Computed values

| crystal | space group | theory | remark | result | experiment |
|---|---|---|---|---|---|
| cubic ZrP | Fm-3m | PBEsol, at 300 K with vibrations | - | PBEsol volume at room temperature including vibrational effects 18.10 Å³ per atom | volume 18.30 Å³/atom (diffraction) |
| orthorhombic KH2SI | Pmma | r2SCAN+rVV10 | - | m_h* along the heaviest direction 11.99 m₀; splitting between the top two valence bands at the VBM 0.00 eV; minimum CB to CB+1 separation ΔE_min around the CBM 0.79 eV; minimum splitting between the top two valence bands near the VBM 0.00 eV; hole effective mass averaged in the layer plane 3.14 m₀ | - |
| tetragonal TaScC2 | I41/amd | r²SCAN | - | volumetric mass density 8.94 g/cc; energy above the lowest-energy combination of other phases 19 meV per atom; atomisation energy per atom 7.61 eV/atom; Fermi-level density of states 0.12 per eV per atom | - |
| zinc blende MgS | - | r²SCAN | - | clamped-ion dielectric permittivity ε(∞) 3.76; frequency of the lowest-lying optic mode at the zone centre 336 1/cm; maximum zone-center phonon frequency with LO-TO splitting 433 1/cm | MgS (rock-salt, Fm-3m): electronic permittivity 5.11 |
| cubic Al16Cu9 | Fm-3m | r²SCAN | - | ΔH_f -0.21 eV/atom | - |
| Ba2InO3Br | P4/nmm | r2SCAN+rVV10 | - | V/N 19.8 Å³ per atom | - |
| monoclinic SnCu2S3 | Cc | r2SCAN+rVV10 | - | volumetric mass density 4.80 g/cc; energy above the lowest-energy combination of other phases 21 meV per atom; atomisation energy per atom 3.92 eV/atom | density 4.708 g/cm³ (monoclinic, single crystal, X-ray density) |
| tetragonal HgRuBaGe | P4/nmm | GGA-PBEsol | - | volumetric mass density 8.25 g/cc; Fermi-level density of states 0.44 per eV per atom | - |
| orthorhombic Sn5Ru4Ni2Y3 | Immm | r²SCAN | - | current spin polarisation (positive for majority spin) 0.0 %; smallest unscreened plasma frequency for any polarisation direction 2.47 eV; plasma frequency maximized over polarization directions 2.71 eV; resistivity–mean free path product 21.8 10⁻¹⁶ Ω m²; product of bulk resistivity and mean free path along the most favourable axis 18.7 10⁻¹⁶ Ω m²; resistivity × electron MFP, worst axis 24.4 10⁻¹⁶ Ω m² | - |
| hexagonal Ca4Na | P63/mmc | r²SCAN | - | volumetric mass density 1.43 g/cc; energy above the lowest-energy combination of other phases 32 meV per atom; atomisation energy per atom 1.85 eV/atom; Fermi-level density of states 1.14 per eV per atom | - |
| orthorhombic BaI3Br3 | Fmm2 | r2SCAN+rVV10 | - | V/N 40.9 Å³ per atom | - |
| tetragonal In4MgCa | P4/mmm | r²SCAN | - | V/N 24.8 Å³ per atom | - |
| cubic GaIrSi | F-43m | GGA-PBEsol | - | ΔH_f -0.41 eV/atom | - |
| Li2Mg2In | R-3m | r²SCAN | - | total solar absorptance of a smooth, flat surface 35 %; localised surface plasmon Q factor (−ε_1/ε_2) for 300 nm light 2.44; optical reflectivity at a wavelength of 300 nm 78 %; luminous transmittance in daylight (10 nm film) 11 %; reflectance difference between polarizations at 300 nm 9 points; median-to-maximum ratio of the plasma frequencies along the three principal axes 1 | - |
| cubic PbPd6Y | Fm-3m | GGA-PBEsol | - | V/N 16.6 Å³ per atom | - |
| triclinic SnBF5 | P-1 | HSE | - | computed minimum vertical gap between the valence and conduction bands 6.10 eV | - |
| monoclinic Ge2ICl3 | P21/m | r2SCAN+rVV10 | - | computed Kane energy parameter of the lowest vertical band-to-band transition 0.00 eV | - |
| tetragonal AgRhY2 | P4/mmm | GGA-PBEsol | - | λ_ep⟨(ħω)²⟩ 52 meV²; logarithmic average phonon frequency ω_log 10.0 meV | - |
| hexagonal SnAgPr | P63mc | r²SCAN | 4f moments left out | net magnetic moment μ 0.00 μB per atom | - |
| cubic AuMgN | F-43m | r²SCAN | - | V/N 14.2 Å³ per atom | - |
| orthorhombic BiAgSbAs5P8 | Pnma | r²SCAN | - | volumetric mass density 4.10 g/cc; energy above the lowest-energy combination of other phases 21 meV per atom; atomisation energy per atom 3.08 eV/atom | - |
| cubic OsTaSb | F-43m | a learned potential, quasi-harmonic to first order, on a structure that the potential relaxed and DFT didn't | - | orientationally averaged coefficient of linear thermal expansion α at room temperature from a machine-learned interatomic potential 5.1 ppm/°C; linear thermal expansivity α averaged over 300–1000 K with a machine-learned force field 5.3 ppm/°C; mean Grüneisen constant at room temperature using a machine-learned force field 1.57; (∂P/∂T)_V at room temperature from a machine-learned interatomic potential 3.14 MPa/K; axial thermal expansivity along a at room temperature using a machine-learned force field 5.1 ppm/°C; linear thermal expansivity parallel to b at room temperature (machine-learned force field) 5.1 ppm/°C | - |
| tetragonal MnLiAs | P4/nmm | r²SCAN | - | conduction-band effective mass 0.75 m₀ | - |
| hexagonal BiMn2Sb | P-6m2 | r²SCAN | - | volumetric mass density 7.95 g/cc; energy above the lowest-energy combination of other phases 3 meV per atom; atomisation energy per atom 2.96 eV/atom; Fermi-level density of states 0.39 per eV per atom | - |